DFT results

| Compound | Symmetry | System | Method | Remark | Result | measured |
|---|---|---|---|---|---|---|
| Ti2TaMoNb2C6 | C2 | under biaxial strain of -1.5% in the (001) plane | r2SCAN+rVV10+SOC | - | volume 10.4 Å³ per atom | - |
| NiAlGe | F-43m | - | DFT (LDA) | - | volume 14.2 Å³ per atom | - |
| Ag7Cu | Fmmm | - | WC | without LO-TO splitting | highest zone-center phonon frequency 193 cm⁻¹ | - |
| Ac2Lu2Te5S | Cm | - | DFT-r2SCAN | - | shortest distance from Te to its first shell of neighbours 2.949 Å; longest distance from Te to its first shell of neighbours 3.598 Å | - |
| Sc2S2BrI | Pmm2 | - | MVS | - | theoretical smallest direct gap 2.340 eV | - |
| GaTaO4 | Cmmm | +2% uniaxial strain along [100] | GW (G₀W₀@PBE) | - | theoretical smallest direct gap 3.364 eV | - |
| Na2CaGeCl6 | R3 | - | DFT-PBEsol | - | volume 25.3 Å³ per atom | - |
| SnSb2S2Te2 | R3m | - | rVV10 | - | shear modulus (Hill average) 20.36 GPa; Young's modulus (Hill average) 51.85 GPa; elastic constant C11 80.18 GPa; elastic constant C12 25.97 GPa; elastic constant C13 26.04 GPa; elastic constant C33 42.53 GPa | - |
| MgSe2 | I4/mcm | - | revTPSS | doubtful: the gap is so narrow that the bands may be crossed or inverted | theoretical smallest direct gap 0.552 eV | - |
| FrPb2F5 | I4/mmm | - | DFT-r2SCAN | - | mean electron effective mass 0.42 electron masses | - |
| wurtzite cadmium selenide | - | uniaxial strain ε = +0.75% along [11-20] | DFT-r2SCAN | - | volume 28.9 Å³ per atom | unstrained CdSe (P63mc): volume = 28.05 Å³/atom (diffraction) |
| Al6P3SbAs2 | Cm | - | DFT-PBEsol | doubtful | mean electron effective mass 0.32 electron masses | - |
| GaNbO4 | I-4 | +2% uniaxial strain along [110] | DD-RSH-CAM | - | theoretical band gap 9.41 eV | - |
| CuAlGaO4 | Imma | - | DFT-HSE06 | - | largest spin moment on one atom 0.803 μB | - |
| Na2SrPbBr6 | R3 | - | DFT (LDA) | - | mean electron effective mass 1.06 electron masses | - |
| MgIn2GeN4 | I-42m | same cell size and shape as MgIn2SnN4 | DFT-PBEsol | - | lowest optical phonon at the zone centre (negative if imaginary) 131.0 cm⁻¹ | - |
| Sr2GeO4 | Fddd | - | r2SCAN+D3(BJ) | - | theoretical band gap 4.22 eV | - |
| Be2Si2PSb3 | C2 | - | WC | - | volume 22.0 Å³ per atom | - |
| Ag2HgGeTe4 | I-42m | - | BEEF-vdW | - | formation energy -0.07 eV per atom | - |
| Ru3TiAl2 | P-3m1 | - | DFT-PBEsol | - | bulk modulus 227 GPa | - |
| Hf2AlSi2 | Immm | - | MACE-MPA-0 (machine-learned potential) | - | volume 16.5 Å³ per atom | - |
| Ga3PAsSb | Cm | - | DFT-PBEsol | - | hole mass (harmonic mean over directions) 0.074 m_e; shear modulus (Hill average) 40.98 GPa; Young's modulus (Hill average) 102.0 GPa; Poisson's ratio (Hill average) 0.244; Vickers hardness (empirical estimate) 6.188 GPa | - |
| YBi3O4Se2 | Amm2 | under biaxial strain of +1% in the (001) plane | DFT-HSE06 | - | theoretical smallest direct gap 2.543 eV | - |
| GaAl3As2Sb2 | Cm | - | LAK | - | theoretical band gap 1.12 eV | - |
| VPd3Se4 | P-43m | - | PET-OMat-S (machine-learned potential) | - | shear modulus (Hill average) 10.07 GPa; Young's modulus (Hill average) 27.38 GPa; elastic constant C11 56.75 GPa; elastic constant C12 20.28 GPa; elastic constant C44 6.62 GPa; Poisson's ratio (Hill average) 0.359 | - |
| BeCdHg3S5 | R3m | - | DFT (LDA) | - | volume 22.4 Å³ per atom | - |
| LaIn2HgSi | I4mm | - | DFT-HSE06 | - | volume 24.9 Å³ per atom | - |
| RbAu3Te2 | P-3m1 | - | DFT-HSE06 | - | formation energy -0.46 eV per atom | - |
| RbGaTe2 | I4/mcm | - | DFT-HSE06 | - | theoretical band gap 1.66 eV | - |
| KZnSH | R-3m | - | PET-MAD-S 1.6 (machine-learned potential) | without LO-TO splitting | highest zone-center phonon frequency 1707 cm⁻¹ | - |
| YScInGa | F-43m | - | MACE-MPA-0 (machine-learned potential) | - | shear modulus (Hill average) 19.42 GPa; Young's modulus (Hill average) 52.84 GPa; elastic constant C11 75.37 GPa; elastic constant C12 57.20 GPa; elastic constant C44 32.10 GPa; Poisson's ratio (Hill average) 0.361 | - |
| RhRu | Pm-3m | - | DFT-HSE06 | - | net magnetic moment 2.07 μB per atom | - |